DFT results

Crystal; Space group; Theory; Mean atomic volume [Å^3/atom]; experiment
trigonal Bi2Cs3I6Cl3; No. 164; DFT-PBEsol; 41.2; -
fcc platinum; -; B3LYP; 16.1; volume = 15.09 Å³/atom (diffraction)